{"formula": "Hf3MoAl2N2", "sg": "P3m1", "xc": "DFT (LDA)", "calculated band gap [eV]": 0.00}
{"formula": "trigonal C2SiW", "sg": "P3m1", "xc": "DFT-PBEsol", "energy of formation [eV per atom]": 0.22}
{"formula": "trigonal BeS2Zn", "sg": "P3m1", "xc": "PET-MAD-S 1.6 (machine-learned potential)", "lowest optical phonon at the zone centre (negative if imaginary) [cm⁻¹]": 112.3}
{"formula": "δ-Al3Ni2", "case": "+3% [0001] uniaxial strain", "xc": "SevenNet-0 (machine-learned potential)", "volume [Å³ per atom]": 13.9}
{"formula": "tetragonal HfMoSi4", "sg": "P4/mmm", "xc": "DFT-PBE", "volume [Å³ per atom]": 14.9}
{"formula": "CuAu-ordered AlGaN2", "sg": "P-4m2", "xc": "DFT-PBE", "remark": "without LO-TO splitting", "top optical phonon [cm⁻¹]": 673}
{"formula": "B2 CoGa", "sg": "Pm-3m", "xc": "DFT-r2SCAN", "resistivity at 300 K [μΩ cm]": 6.6}
{"formula": "tetragonal AlBP2", "sg": "P-4m2", "case": "at a pressure of 10 GPa", "xc": "DFT-PBEsol", "change in volume [%]": -7.230}
{"formula": "B2NP", "sg": "I-42d", "case": "+1.5% biaxial strain in the (110) plane, other dimensions held", "xc": "DFT-PBEsol", "mean distance to the nearest neighbour [Å]": 1.717, "shortest distance from N to its first shell of neighbours [Å]": 1.643, "longest distance from N to its first shell of neighbours [Å]": 1.655}
{"formula": "rock salt sodium fluoride", "case": "[110] axis strained by -3%, remaining dimensions unchanged", "xc": "PBE0@PBE", "calculated band gap [eV]": 9.42, "measured": "unstrained NaF (Fm-3m): band gap = 11.5 eV (approximate)"}
{"formula": "tetragonal MgO3Zn2", "sg": "I-4m2", "xc": "DFT-PBEsol", "hole mass (harmonic mean over directions) [m_e]": 0.686, "shear modulus (Hill average) [GPa]": 41.07, "Young's modulus (Hill average) [GPa]": 112.0, "elastic constant C11 [GPa]": 215.1, "elastic constant C12 [GPa]": 76.82}
{"formula": "cubic AsGa4P3", "sg": "P-43m", "xc": "DFT-PBEsol", "longitudinal speed of sound in a polycrystal [km/s]": 5.751, "transverse speed of sound in a polycrystal [km/s]": 3.359, "elastic Debye temperature [K]": 404.0}
{"formula": "rock salt hafnium(III) nitride", "xc": "DFT-PBE", "density of states within about 0.2 eV of the Fermi level [states/eV per atom]": 0.313, "mean Fermi velocity [10⁵ m/s]": 10.63}
{"formula": "tetragonal Al2RhRu", "sg": "P4/mmm", "case": "2/2 superlattice", "xc": "DFT-PBEsol", "resistivity from phonons at 300 K (in the basal plane) [μΩ cm]": 8.099, "resistivity from phonons at 300 K (along c) [μΩ cm]": 10.81, "electron-phonon coupling constant λ": 0.253, "electrons' mean free path at 300 K [nm]": 15.35}
{"formula": "tetragonal AlAs3Ga2", "sg": "I-4m2", "xc": "DFT-PBEsol", "mean distance to the nearest neighbour [Å]": 2.454, "lattice constant a [Å]": 4.020, "lattice constant c [Å]": 16.91, "mean distance from the As site to its 4 nearest neighbours [Å]": 2.455}
{"formula": "orthorhombic osmium diboride", "case": "+2.4% (010) biaxial strain", "xc": "DFT-r2SCAN", "volume [Å³ per atom]": 9.5, "measured": "unstrained OsB2 (Pmmn): volume = 9.18 Å³/atom (diffraction)"}
{"formula": "In", "sg": "I4/mmm", "case": "at 2 GPa", "xc": "PET-OMAD-S (machine-learned potential)", "volume [Å³ per atom]": 24.5, "measured": "In (I4/mmm) at ambient pressure: volume = 26.02 Å³/atom (diffraction)"}
{"formula": "WZ aluminium arsenide", "xc": "DFT (LDA)", "remark": "doubtful", "mean electron mass [electron masses]": 0.31, "measured": "AlAs (zincblende, F-43m): electron mass = 0.35 m_e (300 K)"}
{"formula": "TiGa2", "sg": "P6/mmm", "xc": "PET-OMat-S (machine-learned potential)", "volume [Å³ per atom]": 16.0}
{"formula": "trigonal C2Cs2Pt", "sg": "P-3m1", "xc": "DFT-PBE", "calculated band gap [eV]": 1.25}
{"formula": "rhombohedral CdK4Sb2", "sg": "R-3m", "case": "fixed K4CdAs2 cell", "xc": "PBE0@PBE", "calculated band gap [eV]": 2.29}
{"formula": "tetragonal CaCu2Si2", "sg": "I4/mmm", "xc": "DFT-PBEsol", "remark": "without LO-TO splitting", "top optical phonon [cm⁻¹]": 406}
{"formula": "HfTiCN", "sg": "P3m1", "xc": "DFT-r2SCAN", "density [g/cm³]": 9.205, "mean distance to the nearest neighbour [Å]": 2.232, "lattice constant a [Å]": 3.066, "lattice constant c [Å]": 5.591, "mean distance from the Ti site to its 6 nearest neighbours [Å]": 2.222}
{"formula": "cubic sodium antimony hexafluoride", "sg": "Fm-3m", "xc": "DFT-r2SCAN", "volume [Å³ per atom]": 17.7, "measured": "volume = 17.13 Å³/atom (diffraction)"}
{"formula": "rhombohedral CTiV", "sg": "R3m", "xc": "PET-MAD-S 1.6 (machine-learned potential)", "volume [Å³ per atom]": 12.0}
{"formula": "tetragonal calcium dicarbide", "case": "at a pressure of 20 GPa", "xc": "RPBE", "calculated band gap [eV]": 0.52}
{"formula": "cubic CHf4N3", "sg": "Pm-3m", "xc": "DFT-PBEsol", "density [g/cm³]": 13.76, "mean distance to the nearest neighbour [Å]": 2.263, "lattice constant a [Å]": 4.525, "mean distance from C to its 6 nearest neighbours [Å]": 2.263, "mean distance from N to its 6 nearest neighbours [Å]": 2.263}
{"formula": "alpha-titanium", "sg": "P63/mmc", "case": "-2.4% (0001) biaxial strain", "xc": "DFT-r2SCAN", "density of states within about 0.2 eV of the Fermi level [states/eV per atom]": 0.894, "mean Fermi velocity [10⁵ m/s]": 2.931, "Drude plasma energy (mean over directions) [eV]": 3.803, "Drude plasma energy (in the basal plane) [eV]": 3.658, "Drude plasma energy (along c) [eV]": 4.078, "resistivity times mean free path, ρλ (mean over directions) [10⁻¹⁶ Ω m²]": 12.51, "measured": "unstrained Ti (P63/mmc): plasma energy = 2.52 eV (Drude fit by eye to infrared optical constants)"}
{"formula": "trigonal Ga2Ni", "sg": "P-3m1", "xc": "DFT-PBEsol", "density [g/cm³]": 7.925, "mean distance to the nearest neighbour [Å]": 2.453, "lattice constant a [Å]": 2.837, "lattice constant c [Å]": 5.955, "mean distance from the Ga site to its 3 nearest neighbours [Å]": 2.453}
{"formula": "Y2B", "sg": "R-3m", "xc": "DFT-PBEsol", "resistivity times mean free path, ρλ (in the basal plane) [10⁻¹⁶ Ω m²]": 8.752, "resistivity times mean free path, ρλ (along c) [10⁻¹⁶ Ω m²]": 16.25}
{"formula": "tetragonal AlAsB2P2", "sg": "I-4m2", "case": "+1% [001] uniaxial strain", "xc": "DFT-PBEsol", "remark": "without LO-TO splitting", "top optical phonon [cm⁻¹]": 691}
{"formula": "rhombohedral Mg3S2", "sg": "R32", "xc": "LAK", "remark": "doubtful: it includes the strain energy of another functional's geometry", "energy of formation [eV per atom]": -0.71}